DFT results

Crystal & Space group & System & Theory & Remark & Result & experiment \\
\hline
MoAlB4 & P6/mmm & - & PET-OMat-S (machine-learned potential) & - & Voigt–Reuss–Hill shear modulus 140.7 GPa; modulus of elasticity (Hill average) 353.9 GPa; second-order elastic constant C$_{11}$ 589.6 GPa; second-order elastic constant C$_{12}$ 104.4 GPa; second-order elastic constant C$_{13}$ 94.52 GPa; second-order elastic constant C$_{33}$ 443.7 GPa & - \\
Ba1 H1 I1 S1 & P6$_3$mc & - & PET-OMAD-S (machine-learned potential) & - & Voigt–Reuss–Hill shear modulus 7.35 GPa; modulus of elasticity (Hill average) 19.39 GPa; second-order elastic constant C$_{11}$ 29.89 GPa; second-order elastic constant C$_{12}$ 17.29 GPa; second-order elastic constant C$_{13}$ 9.79 GPa; second-order elastic constant C$_{33}$ 28.07 GPa & - \\
Cd3 Hg2 Se2 Te3 & R3m & - & Stillinger-Weber (force field) & - & Voigt–Reuss–Hill shear modulus 20.37 GPa; modulus of elasticity (Hill average) 53.30 GPa; second-order elastic constant C$_{11}$ 75.49 GPa; second-order elastic constant C$_{12}$ 32.40 GPa; second-order elastic constant C$_{13}$ 30.45 GPa; second-order elastic constant C$_{33}$ 79.72 GPa & - \\
B1 Ga1 Ti1 & P$\bar{6}$m2 & - & MACE-MPA-0 (machine-learned potential) & - & Voigt–Reuss–Hill shear modulus 110.2 GPa; modulus of elasticity (Hill average) 265.9 GPa; second-order elastic constant C$_{11}$ 404.1 GPa; second-order elastic constant C$_{12}$ 168.3 GPa; second-order elastic constant C$_{13}$ 78.30 GPa; second-order elastic constant C$_{33}$ 138.2 GPa & - \\
Br5 I3 V4 & Cm & - & rVV10 & not the ground state & Voigt–Reuss–Hill shear modulus 12.58 GPa; modulus of elasticity (Hill average) 32.24 GPa; max. Γ phonon freq. (computed cell) 231.1 cm-1; maximum local spin moment 2.696 μ_B; mixing enthalpy with respect to P$\bar{3}$m1 VI$_2$ and P$\bar{3}$m1 VBr$_2$ 11.50 meV atom⁻¹; ν (Hill average) 0.281 & - \\
C1 Cr2 Sn1 & P6$_3$/mmc & - & SevenNet-0 (machine-learned potential) & - & Voigt–Reuss–Hill shear modulus 40.98 GPa; modulus of elasticity (Hill average) 113.1 GPa; second-order elastic constant C$_{11}$ 214.6 GPa; second-order elastic constant C$_{12}$ 141.9 GPa; second-order elastic constant C$_{13}$ 125.8 GPa; second-order elastic constant C$_{33}$ 202.2 GPa & - \\
As2 Fe1 & Pnnm & at 4 GPa & PET-OMAD-S (machine-learned potential) & - & Voigt–Reuss–Hill shear modulus 90.21 GPa; modulus of elasticity (Hill average) 227.9 GPa; ν (Hill average) 0.263; polycrystalline longitudinal elastic wave velocity v$_l$ 5.955 km/s; polycrystalline transverse sound velocity 3.376 km/s; Debye temperature Θ$_D$ from the average sound velocity 459.5 K & As2 Fe1 (Pnnm) at ambient pressure: Debye temperature 510 K (single crystal, calorimetric, specific heat) \\
RbNaCdTe2 & I-4m2 & - & SevenNet-0+D3(BJ) (machine-learned potential) & - & Voigt–Reuss–Hill shear modulus 8.13 GPa; modulus of elasticity (Hill average) 21.29 GPa; second-order elastic constant C$_{11}$ 33.14 GPa; second-order elastic constant C$_{12}$ 12.63 GPa; second-order elastic constant C$_{13}$ 11.23 GPa; second-order elastic constant C$_{33}$ 31.38 GPa & - \\
CsRbAuSb & P21/m & - & SevenNet-0+D3(BJ) (machine-learned potential) & doubtful: it relaxed to a cell whose proportions differ from the given one's by over 8% & Voigt–Reuss–Hill shear modulus 7.16 GPa; modulus of elasticity (Hill average) 18.76 GPa; ν (Hill average) 0.311; polycrystalline longitudinal elastic wave velocity v$_l$ 2.104 km/s; polycrystalline transverse sound velocity 1.102 km/s; Debye temperature Θ$_D$ from the average sound velocity 109.3 K & - \\
Mg2InGa3O8 & R-3m & - & PET-OMAD-S (machine-learned potential) & - & Voigt–Reuss–Hill shear modulus 55.36 GPa; modulus of elasticity (Hill average) 148.9 GPa; second-order elastic constant C$_{11}$ 255.5 GPa; second-order elastic constant C$_{12}$ 118.4 GPa; second-order elastic constant C$_{13}$ 96.30 GPa; second-order elastic constant C$_{33}$ 305.1 GPa & - \\
Ba1 F2 Sr1 & R$\bar{3}$m & - & PET-MAD-S 1.6 (machine-learned potential) & - & Voigt–Reuss–Hill shear modulus 19.70 GPa; modulus of elasticity (Hill average) 49.86 GPa; second-order elastic constant C$_{11}$ 62.24 GPa; second-order elastic constant C$_{12}$ 20.19 GPa; second-order elastic constant C$_{13}$ 20.39 GPa; second-order elastic constant C$_{33}$ 73.24 GPa & - \\
Hf3TaPt8 & Immm & - & MACE-MPA-0 (machine-learned potential) & - & Voigt–Reuss–Hill shear modulus 57.49 GPa; modulus of elasticity (Hill average) 156.5 GPa; max. Γ phonon freq. (computed cell) 146.9 cm-1; ν (Hill average) 0.361; polycrystalline longitudinal elastic wave velocity v$_l$ 3.803 km/s; polycrystalline transverse sound velocity 1.773 km/s & - \\
Be1 Mg3 Te4 & Cm & - & PET-OMAD-S (machine-learned potential) & - & Voigt–Reuss–Hill shear modulus 14.62 GPa; modulus of elasticity (Hill average) 38.96 GPa; max. Γ phonon freq. (computed cell) 434.6 cm-1; ν (Hill average) 0.333; polycrystalline longitudinal elastic wave velocity v$_l$ 3.786 km/s; polycrystalline transverse sound velocity 1.895 km/s & - \\
Cu2HgPbS4 & I-42m & - & PET-MAD-S 1.6 (machine-learned potential) & - & Voigt–Reuss–Hill shear modulus 20.72 GPa; modulus of elasticity (Hill average) 56.17 GPa; second-order elastic constant C$_{11}$ 79.82 GPa; second-order elastic constant C$_{12}$ 56.26 GPa; second-order elastic constant C$_{13}$ 57.47 GPa; second-order elastic constant C$_{33}$ 82.43 GPa & - \\
Al1 Cu2 Nb1 & P6$_3$/mmc & - & SevenNet-0 (machine-learned potential) & - & Voigt–Reuss–Hill shear modulus 37.08 GPa; modulus of elasticity (Hill average) 103.0 GPa; second-order elastic constant C$_{11}$ 205.0 GPa; second-order elastic constant C$_{12}$ 149.8 GPa; second-order elastic constant C$_{13}$ 113.4 GPa; second-order elastic constant C$_{33}$ 220.2 GPa & - \\
Cd1 O4 Zn3 & Pmmm & - & MACE-MPA-0 (machine-learned potential) & - & Voigt–Reuss–Hill shear modulus 53.03 GPa; modulus of elasticity (Hill average) 142.9 GPa; ν (Hill average) 0.348; polycrystalline longitudinal elastic wave velocity v$_l$ 5.705 km/s; polycrystalline transverse sound velocity 2.756 km/s; Debye temperature Θ$_D$ from the average sound velocity 413.7 K & - \\
As6 Ga1 In5 & P31m & - & PET-MAD-S 1.6 (machine-learned potential) & - & Voigt–Reuss–Hill shear modulus 27.97 GPa; modulus of elasticity (Hill average) 72.07 GPa; second-order elastic constant C$_{11}$ 96.33 GPa; second-order elastic constant C$_{12}$ 41.59 GPa; second-order elastic constant C$_{13}$ 29.63 GPa; second-order elastic constant C$_{33}$ 116.4 GPa & - \\
Au3 Bi2 H3 La3 Sb1 & R3 & - & PBEsol & - & Voigt–Reuss–Hill shear modulus 38.66 GPa; modulus of elasticity (Hill average) 98.47 GPa; second-order elastic constant C$_{11}$ 153.7 GPa; second-order elastic constant C$_{12}$ 55.47 GPa; second-order elastic constant C$_{13}$ 46.53 GPa & - \\
MgZn4SeTe4 & Imm2 & - & MACE-MPA-0 (machine-learned potential) & - & Voigt–Reuss–Hill shear modulus 18.60 GPa; modulus of elasticity (Hill average) 49.02 GPa; ν (Hill average) 0.318; polycrystalline longitudinal elastic wave velocity v$_l$ 3.757 km/s; polycrystalline transverse sound velocity 1.943 km/s; Debye temperature Θ$_D$ from the average sound velocity 209.6 K & - \\
Al1 F6 Rb1 Sn1 & P1 & - & PBEsol & - & Voigt–Reuss–Hill shear modulus 12.53 GPa; modulus of elasticity (Hill average) 31.27 GPa; ν (Hill average) 0.248; polycrystalline longitudinal elastic wave velocity v$_l$ 3.058 km/s; polycrystalline transverse sound velocity 1.771 km/s & - \\
Al1 In2 N4 Sc1 & Amm2 & - & PBEsol & - & Voigt–Reuss–Hill shear modulus 57.69 GPa; modulus of elasticity (Hill average) 153.4 GPa; ν (Hill average) 0.330; polycrystalline longitudinal elastic wave velocity v$_l$ 6.498 km/s; polycrystalline transverse sound velocity 3.275 km/s & - \\
Hf1 N3 Y2 & I4/mmm & - & MACE-MPA-0 (machine-learned potential) & - & Voigt–Reuss–Hill shear modulus 127.1 GPa; modulus of elasticity (Hill average) 308.8 GPa; second-order elastic constant C$_{11}$ 347.5 GPa; second-order elastic constant C$_{12}$ 96.31 GPa; second-order elastic constant C$_{13}$ 97.79 GPa; second-order elastic constant C$_{33}$ 346.5 GPa & - \\
Mo3 Ta1 Ti2 & P4mm & - & EAM (force field) & - & Voigt–Reuss–Hill shear modulus 83.48 GPa; modulus of elasticity (Hill average) 218.3 GPa; second-order elastic constant C$_{11}$ 284.3 GPa; second-order elastic constant C$_{12}$ 146.0 GPa; second-order elastic constant C$_{13}$ 146.5 GPa; second-order elastic constant C$_{33}$ 254.6 GPa & - \\
Co7Cu & Fm-3m & - & EAM (force field) & - & Voigt–Reuss–Hill shear modulus 61.11 GPa; modulus of elasticity (Hill average) 163.9 GPa; second-order elastic constant C$_{11}$ 211.2 GPa; second-order elastic constant C$_{12}$ 152.3 GPa; second-order elastic constant C$_{44}$ 99.12 GPa; ν (Hill average) 0.341 & - \\
In1 La1 Li4 & Cmmm & - & PET-OMAD-S (machine-learned potential) & - & Voigt–Reuss–Hill shear modulus 8.57 GPa; modulus of elasticity (Hill average) 23.02 GPa; ν (Hill average) 0.343; polycrystalline longitudinal elastic wave velocity v$_l$ 3.191 km/s; polycrystalline transverse sound velocity 1.561 km/s; Debye temperature Θ$_D$ from the average sound velocity 185.9 K & - \\
Ag1 O2 Pb1 & P4/mmm & - & MACE-MPA-0 (machine-learned potential) & - & Voigt–Reuss–Hill shear modulus 32.20 GPa; modulus of elasticity (Hill average) 84.86 GPa; second-order elastic constant C$_{11}$ 194.7 GPa; second-order elastic constant C$_{12}$ 65.79 GPa; second-order elastic constant C$_{13}$ 28.68 GPa; second-order elastic constant C$_{33}$ 106.5 GPa & - \\
TaV2N3 & P4/mmm & - & MACE-MPA-0 (machine-learned potential) & - & Voigt–Reuss–Hill shear modulus 113.7 GPa; modulus of elasticity (Hill average) 296.8 GPa; second-order elastic constant C$_{11}$ 542.6 GPa; second-order elastic constant C$_{12}$ 137.1 GPa; second-order elastic constant C$_{13}$ 134.0 GPa; second-order elastic constant C$_{33}$ 410.2 GPa & - \\
Ge1 O1 Sc2 & P6$_3$/mmc & - & MACE-MPA-0 (machine-learned potential) & - & Voigt–Reuss–Hill shear modulus 54.05 GPa; modulus of elasticity (Hill average) 141.1 GPa; second-order elastic constant C$_{11}$ 195.9 GPa; second-order elastic constant C$_{12}$ 82.30 GPa; second-order elastic constant C$_{13}$ 88.59 GPa; second-order elastic constant C$_{33}$ 176.4 GPa & - \\
Ga3AlSbAs3 & Amm2 & - & PET-MAD-S 1.6 (machine-learned potential) & - & Voigt–Reuss–Hill shear modulus 37.64 GPa; modulus of elasticity (Hill average) 93.90 GPa; ν (Hill average) 0.247; theoretical Vickers hardness (H$_v$, empirical model) 5.683 GPa; polycrystalline longitudinal elastic wave velocity v$_l$ 4.745 km/s; polycrystalline transverse sound velocity 2.749 km/s & - \\
BaSr2Ga3Sn3H3 & R3 & - & MACE-MPA-0 (machine-learned potential) & - & Voigt–Reuss–Hill shear modulus 25.86 GPa; modulus of elasticity (Hill average) 63.24 GPa; second-order elastic constant C$_{11}$ 90.96 GPa; second-order elastic constant C$_{12}$ 26.23 GPa; second-order elastic constant C$_{13}$ 21.15 GPa; second-order elastic constant C$_{33}$ 44.71 GPa & - \\
ScIr2NiB & P4/mmm & - & SevenNet-0 (machine-learned potential) & - & Voigt–Reuss–Hill shear modulus 37.95 GPa; modulus of elasticity (Hill average) 106.5 GPa; second-order elastic constant C$_{11}$ 338.4 GPa; second-order elastic constant C$_{12}$ 70.44 GPa; second-order elastic constant C$_{13}$ 125.5 GPa; second-order elastic constant C$_{33}$ 339.6 GPa & - \\
K1 Rh1 S2 & P$\bar{3}$m1 & - & PET-OMat-S (machine-learned potential) & - & Voigt–Reuss–Hill shear modulus 36.18 GPa; modulus of elasticity (Hill average) 91.68 GPa; second-order elastic constant C$_{11}$ 133.0 GPa; second-order elastic constant C$_{12}$ 42.91 GPa; second-order elastic constant C$_{13}$ 35.57 GPa; second-order elastic constant C$_{33}$ 102.6 GPa & - \\